formula & space group & system & functional & remark & result & lab value \\
\hline
monoclinic Sn$_5$In$_2$ & C2/m, #12 & - & GGA-PBE & - & formation energy 0.04 eV per atom & - \\
W3Mo3Co7 & R3m & - & GGA-PBE & doubtful: it includes the strain energy of another functional's geometry & formation energy -0.02 eV per atom & - \\
orthorhombic MnNd$_2$O$_4$ & Fmmm, #69 & using the Nd$_2$CoO$_4$ cell parameters & HSE & - & largest spin moment on one atom 3.694 μB & - \\
rhombohedral AlSc$_3$Zn$_2$O$_8$ & R$\bar{3}$m, #166 & - & SevenNet-0 (machine-learned potential) & - & lowest optical phonon at the zone centre (negative if imaginary) 127.7 cm⁻¹ & - \\
Ga2Al2SbPAs2 & Ama2 & - & LDA & doubtful: it includes the strain energy of another functional's geometry & formation energy -0.32 eV per atom & - \\
cubic calcium hexaboride & Pm$\bar{3}$m, #221 & using the LaB$_6$ cell parameters & r²SCAN & - & mean distance to the nearest neighbour 1.875 Å; mean distance from the Ca site to its 24 nearest neighbours 3.054 Å & - \\
Ca5ZnO6 & P-6m2 & - & r²SCAN & - & mean electron effective mass 0.49 electron masses & - \\
2H delafossite copper gallium oxide & - & +3% biaxial strain in (0001), no Poisson relaxation & GGA-PBEsol & - & lowest optical phonon at the zone centre (negative if imaginary) 55.26 cm⁻¹ & - \\
orthorhombic ordered TiSi$_{0.5}$Ge$_{0.5}$ & Pmmm, #47 & (001) plane strained biaxially by +1% & GGA-PBE & - & longest distance from Ge to its first shell of neighbours 2.909 Å; strain normal to the (001) plane -1.728 % & - \\
B2 RuAl & - & uniaxial strain ε = -1% along [111] & SevenNet-l3i5 (machine-learned potential) & - & volume 13.5 Å³ per atom & unstrained RuAl (Pm-3m): volume 13.39 Å³/atom (diffraction) \\
BiSb & P63/mmc & - & PBE+D3(BJ) & - & calculated band gap 0.00 eV & - \\
hexagonal Mg$_3$Ag & P6$_3$/mmc, #194 & - & GGA-PBEsol & doubtful & density of states within about 0.2 eV of the Fermi level 0.290 states/eV per atom & - \\
rock-salt zirconium nitride & Fm$\bar{3}$m, #225 & - & GGA-PBE & doubtful & mean Fermi velocity 10.06 10⁵ m/s & - \\
F2 Lu1 Se2 Y1 & R$\bar{3}$m, No. 166 & +1.6% biaxial strain in the (0001) plane, other dimensions held & GGA-PBE & - & hole mass (harmonic mean over directions) 0.430 m_e; energy relative to the unstrained cell 5.320 meV/atom; mean in-plane stress, positive in tension 2.455 GPa & - \\
trigonal ZrSi$_3$C$_3$Sn & P3m1, #156 & - & GGA-PBEsol & - & density 4.762 g/cm³; mean distance to the nearest neighbour 2.017 Å; lattice constant a 3.195 Å; lattice constant c 13.03 Å; mean distance from the Zr site to its 4 nearest neighbours 2.796 Å & - \\
cubic SnCdLu & F$\bar{4}$3m, #216 & - & optB88-vdW & - & volume 27.1 Å³ per atom & - \\